Simulation summary

YWN3 (C2/c), Nb on W's site, in the growth that favours it most by r²SCAN with HSE06 band edges -> defect formation energy E^f for a mid-gap Fermi level 1.32 eV
rhombohedral bismuth telluride (0001) on paraelectric barium aluminate (0001) by r²SCAN+rVV10 with HSE06 band edges -> valence band lineup (Bi2Te3 measured from BaAl2O4) 1.46 eV, conduction band lineup (Bi2Te3 measured from BaAl2O4) -4.10 eV
NaHg6F12 (R-3) by r2SCAN -> Hg NQCC (absolute value) 55.4 MHz, highest Hg NQR frequency 30.1 MHz
MgHfIrIn (P4mm) by r2SCAN -> total magnetic moment per atom 0.00 μB per atom
BaAu2Zn9 (I41/amd) by r2SCAN -> electric field gradient Vzz at Au 15.4 ×10²¹ V/m², electric field gradient asymmetry η at the gold nucleus 0.34, Au NQCC (absolute value) 203 MHz, highest Au NQR frequency 104 MHz
Ag2S (Cmcm) by GW (G0W0@r²SCAN) -> theoretical band gap 2.23 eV; vs experiment: Ag2S (P21/c): band gap = 1.0 eV (diffuse reflectance spectroscopy)
Ag2BiF6 (C2/m) by r²SCAN shifted to the HSE06 gap -> direct contribution to the absorption coefficient at 589 nm 4.3 per μm
amorphous Ti0.9Al0.1O1.95/germanium stack by r2SCAN (remark: a learned potential made the glass; this method failed its lab check) -> dielectric layer mass density 3.153 g/cm³, electronic dielectric constant of the gate insulator 4.280
Rb3Pa2S5Cl2 (I4/mmm) by r²SCAN+rVV10 -> average Bader volume per Rb atom 29.1 Å³, average Bader volume per Pa atom 19.2 Å³, average Bader volume per S atom 32.8 Å³, average Bader volume per Cl atom 37.8 Å³
SrSO4 (P21/c), temperature: 600 K by r2SCAN -> phonon frequency below which 90% of the heat is carried 244 1/cm
K2Au (I4/mcm) by r2SCAN -> Au NQCC (absolute value) 0.873 MHz, highest Au NQR frequency 0.436 MHz
PbSnTe2 (P4/mmm) by r²SCAN+rVV10 -> D(EF) with spin-orbit interaction 0.013 per eV per atom
ordered In0.25Ga1.75O3 (P-1), Mg dopant on an In site (MgIn), Δμ at the growth limit of lowest defect ΔHf by r²SCAN with HSE06 band edges (remark: further charges may be stable) -> defect formation energy E^f for a mid-gap Fermi level 1.11 eV
Sr2RhIrAl4 (Amm2), 193Ir Mössbauer spectrum by r2SCAN -> iridium quadrupole splitting Δ 3.39 mm/s, electric field gradient Vzz at Ir 21.9 ×10²¹ V/m², electric field gradient asymmetry η at the iridium nucleus 0.09
BaSr5 (C2/m) by r2SCAN -> density of states at the Fermi level 0.32 per eV per atom
Cs2S (Pnma), holes by HSE06 with spin–orbit coupling -> maximum S²σ/τ at 600 K 20 ×10¹⁰ W/(m K² s), maximum S²σ/τ at 900 K 21 ×10¹⁰ W/(m K² s)
SrVO(PO4) (C2/c) by r²SCAN with spin–orbit coupling -> μ_orb of V (spins ∥ [−0.37 0 1]) -0.033 μB, μ_orb of V (spins ∥ [1 0 0.62]) -0.025 μB
Al0.75Ga0.25N/In0.3125Al0.4375Ga0.25N heterojunction, strained to GaN (0001) by HSE06 with spin–orbit coupling (remark: this method failed a lab check: barrier for holes) -> valence band lineup (Al0.75Ga0.25N measured from In0.3125Al0.4375Ga0.25N) -0.421 eV
TlFe2SnCl8 (P1) by r²SCAN+U+rVV10 -> effective mass of holes at 7° to the c-axis 5.4 m_0, hole mass 13° off the (010) normal 10 m_0, effective mass of holes at 20° to the a-axis 34 m_0
Ba4Bi3SbO12 (C2/m) by HSE06 with spin–orbit coupling -> relaxation-time-normalized electrical conductivity of the undoped crystal along its most conductive axis at 600 K 2.5e-05 ×10¹⁸ per Ω m s, undoped electrical conductivity over relaxation time along the second principal axis at 600 K 2.3e-05 ×10¹⁸ per Ω m s, undoped σ/τ along the least conducting axis at 600 K 1.7e-05 ×10¹⁸ per Ω m s
Heusler Rh2NiSn by r2SCAN -> ΔHf -0.28 eV/atom
NiAuO2 (P63/mmc) by r2SCAN -> Weiss constant θ 193 K
AlSnSe (R-3m), electrons by r²SCAN with spin–orbit coupling (remark: The undoped crystal's own electrons and holes change the coefficient by 10 μV/K or more up to 10²¹ per cm³ at 300 K, up to 10²¹ at 600 K and up to 10²¹ at 900 K, and the second set's often at heavier doping and lower temperature too. Those values, of which some even have their sign reversed, hang on the overlap, and on giving electrons and holes the same relaxation time. r2SCAN can close a real gap. HSE06 gives these bands no gap) -> S (300 K, doping 1e+18 cm⁻³) 2 uV/K, S (300 K, doping 1e+19 cm⁻³) 2 uV/K, S (300 K, doping 1e+20 cm⁻³) -2 uV/K
Ba3(VO)2(PO4)4 (P-1), La on Ba's site, site 2i at 0.42 0.79 0.41, in equilibrium with the phases into which the crystal would decompose by r²SCAN with HSE06 band edges (remark: further charges may be stable) -> defect formation energy E^f for a mid-gap Fermi level 0.37 eV